DFT-PBEsol gives UCuP₂ (space group I4/mmm) an electronic DOS in a window of about ±0.2 eV centered on the Fermi energy of 1.299 states/eV per atom, a spin polarization near EF of 62.13 % and a maximum atom-resolved spin moment of 1.332 Bohr magnetons.
revTPSS predicts that Au₂In₂Sb (space group P3m1) (at 3 GPa) has an electronic DOS in a window of about ±0.2 eV centered on the Fermi energy of 0.390 states/eV per atom.
PET-OMat-S (machine-learned potential) gives Mn₂FeGe₃ (space group Cmmm) a V/N of 14.9 Å³ per atom.
AM05 gives NaO₂I (space group C2/c) a conduction-band effective mass of 0.55 m_0.
DFT-PBEsol gives Au₂HPSe₄ (space group P1) a computed smallest valence-to-conduction band gap at the same k-point of 1.165 eV.
SCAN gives Ti₂TaIr (space group P4/mmm) (remark: doubtful: it includes the strain energy of another functional's geometry) a ΔE relative to Ama2 of 118.8 meV/atom.
DFT-HSE06 predicts that Ag₃BiSe₄ (space group I4̄2m) (+2.4% biaxial strain in the (001) plane) has a computed energy gap of 0.00 eV.
SCAN gives AgCuAl₂S₄ (space group I4̄2m) a hole conductivity effective mass (directional harmonic mean) of 0.742 m_0.
DFT-PBEsol gives IrCo5 (space group P-62m) a C13 of 134.7 GPa, a C33 of 450.6 GPa, a C44 of 117.1 GPa, a maximum atom-resolved spin moment of 1.698 Bohr magnetons, an isotropic Poisson ratio (VRH) of 0.275 and a longitudinal wave speed cL in a polycrystal of 5.848 km s⁻¹.
r2SCAN+D3(BJ) gives SbGaSeTe2 (space group R3m) an enthalpy of formation of -0.24 eV/atom.
MACE-MPA-0 (machine-learned potential) predicts that Ni₈Li (space group I4/mmm) has a Voigt–Reuss–Hill shear modulus of 75.84 GPa, a Young's modulus (Voigt–Reuss–Hill average) of 197.2 GPa, a C11 of 294.5 GPa, a C12 of 65.76 GPa, a C13 of 133.9 GPa and a C33 of 225.8 GPa.
rVV10 predicts that C₅H₅BrClN (space group Pca2₁) has a V/N of 12.3 Å³ per atom. As measured, it has a volume of 12.89 Å³/atom (297 K, diffraction).